- KYb(CO3)2 [C2/c]: r²SCAN ∂Eg/∂p 43.7 meV/GPa, theoretical change in band gap per unit volumetric strain -2.61 eV, theoretical dE_g^dir/d ln V -2.47 eV, d(log moment)/d(log volume) 0.04, bulk modulus 59.7 GPa
- AlSiPS [P3m1]: r2SCAN+rVV10 ∂Eg/∂p -286 meV/GPa, theoretical change in band gap per unit volumetric strain 7.38 eV, theoretical dE_g^dir/d ln V 2.42 eV, bulk modulus 25.8 GPa
- GaAlCrF6 [C2]: r2SCAN+U ∂Eg/∂p -34.9 meV/GPa, theoretical change in band gap per unit volumetric strain 0.93 eV, theoretical dE_g^dir/d ln V 0.88 eV, d(log moment)/d(log volume) 0.01, bulk modulus 26.5 GPa
- Th(C2O4)2·4H2O [C2/c]: r2SCAN+rVV10 ∂Eg/∂p 12.2 meV/GPa, theoretical change in band gap per unit volumetric strain -0.39 eV, theoretical dE_g^dir/d ln V -0.30 eV, bulk modulus 31.6 GPa
- C28H28N4O2S2 [P-1]: r2SCAN+rVV10 ∂Eg/∂p -6.3 meV/GPa, theoretical change in band gap per unit volumetric strain 0.07 eV, theoretical dE_g^dir/d ln V -0.03 eV, bulk modulus 11.1 GPa
- α-Zn2V2O7 [C2/c]: r²SCAN ∂Eg/∂p -53.1 meV/GPa, theoretical change in band gap per unit volumetric strain 2.74 eV, theoretical dE_g^dir/d ln V 1.54 eV, bulk modulus 51.5 GPa [experiment: bulk modulus = 58 GPa (powder, synchrotron XRD under pressure)]
- Tl2WCl6 [I4/mmm]: r2SCAN+U+rVV10 ∂Eg/∂p -72.6 meV/GPa, theoretical change in band gap per unit volumetric strain 1.76 eV, theoretical dE_g^dir/d ln V 1.14 eV, d(log moment)/d(log volume) 0.05, bulk modulus 24.2 GPa
- C9H14CuF3O3S [P-1]: r2SCAN+rVV10 ∂Eg/∂p -41.2 meV/GPa, theoretical change in band gap per unit volumetric strain 0.53 eV, theoretical dE_g^dir/d ln V 0.40 eV, bulk modulus 12.8 GPa
- β-Mg2P2O7 [C2/m]: r²SCAN ∂Eg/∂p 58.5 meV/GPa, theoretical change in band gap per unit volumetric strain -7.50 eV, theoretical dE_g^dir/d ln V -5.93 eV, bulk modulus 128 GPa
- K2PbO3 [P63/mcm]: r²SCAN ∂Eg/∂p 62.5 meV/GPa, theoretical change in band gap per unit volumetric strain -4.24 eV, theoretical dE_g^dir/d ln V -4.39 eV, bulk modulus 67.9 GPa
- Ag2CuRhF6 [P21/c]: r²SCAN ∂Eg/∂p 1.9 meV/GPa, theoretical change in band gap per unit volumetric strain -0.17 eV, theoretical dE_g^dir/d ln V -0.40 eV, bulk modulus 89.8 GPa
- KNaMg2Si4O10F2 [C2/m]: r²SCAN ∂Eg/∂p 89.1 meV/GPa, theoretical change in band gap per unit volumetric strain -5.02 eV, theoretical dE_g^dir/d ln V -5.02 eV, bulk modulus 56.4 GPa
- Ba2SrSeO6 [Fm-3m]: r²SCAN ∂Eg/∂p 73.9 meV/GPa, theoretical change in band gap per unit volumetric strain -8.62 eV, theoretical dE_g^dir/d ln V -8.62 eV, bulk modulus 117 GPa
- MgRuNbO6 [P42nm]: r²SCAN ∂Eg/∂p -5.8 meV/GPa, theoretical change in band gap per unit volumetric strain 1.09 eV, theoretical dE_g^dir/d ln V 0.52 eV, d(log moment)/d(log volume) 0.12, bulk modulus 188 GPa
- Zr2TiSe6 [C2/m]: r2SCAN+rVV10 ∂Eg/∂p -61.2 meV/GPa, theoretical change in band gap per unit volumetric strain 1.80 eV, theoretical dE_g^dir/d ln V 1.42 eV, bulk modulus 29.4 GPa
- inverse spinel NiFe2O4 [Imma]: r2SCAN+U ∂Eg/∂p -8.3 meV/GPa, theoretical change in band gap per unit volumetric strain 1.64 eV, theoretical dE_g^dir/d ln V 0.75 eV, d(log moment)/d(log volume) 0.14, bulk modulus 198 GPa [experiment: NiFe2O4 (Fd-3m): bulk modulus = 187.7 GPa (polycrystal, 298 K, adiabatic)]
- C3H9F6N3O2V2 [P2221]: r2SCAN+U+rVV10 ∂Eg/∂p -5.6 meV/GPa, theoretical change in band gap per unit volumetric strain 0.12 eV, theoretical dE_g^dir/d ln V 0.11 eV, d(log moment)/d(log volume) 0.02, bulk modulus 21.1 GPa
- RbBaPS4 [Pnma]: r2SCAN+rVV10 ∂Eg/∂p -97.5 meV/GPa, theoretical change in band gap per unit volumetric strain 2.33 eV, theoretical dE_g^dir/d ln V 2.18 eV, bulk modulus 23.9 GPa
- C16H11NO2 [P-1]: r2SCAN+rVV10 ∂Eg/∂p -133 meV/GPa, theoretical change in band gap per unit volumetric strain 1.66 eV, theoretical dE_g^dir/d ln V 1.53 eV, bulk modulus 12.4 GPa
- C12H12CoN8 [P21/c]: r2SCAN+rVV10 ∂Eg/∂p 11.3 meV/GPa, theoretical change in band gap per unit volumetric strain -0.22 eV, theoretical dE_g^dir/d ln V -0.38 eV, d(log moment)/d(log volume) -0.02, bulk modulus 19.9 GPa
- rock salt LiF: r²SCAN ∂Eg/∂p 124 meV/GPa, theoretical change in band gap per unit volumetric strain -9.63 eV, theoretical dE_g^dir/d ln V -9.63 eV, bulk modulus 77.5 GPa [experiment: bulk modulus = 70 GPa (300 K)]
- YBiO2F2 [P-4m2]: r²SCAN ∂Eg/∂p 25.1 meV/GPa, theoretical change in band gap per unit volumetric strain -3.31 eV, theoretical dE_g^dir/d ln V -3.10 eV, bulk modulus 132 GPa
- ZnTiV(PO4)3 [Cc]: r2SCAN+U ∂Eg/∂p -9.5 meV/GPa, theoretical change in band gap per unit volumetric strain 1.39 eV, theoretical dE_g^dir/d ln V 1.39 eV, d(log moment)/d(log volume) 0.08, bulk modulus 145 GPa
- C5A3 (Ca5Al6O14): r²SCAN ∂Eg/∂p 37.8 meV/GPa, theoretical change in band gap per unit volumetric strain -4.24 eV, theoretical dE_g^dir/d ln V -4.10 eV, bulk modulus 112 GPa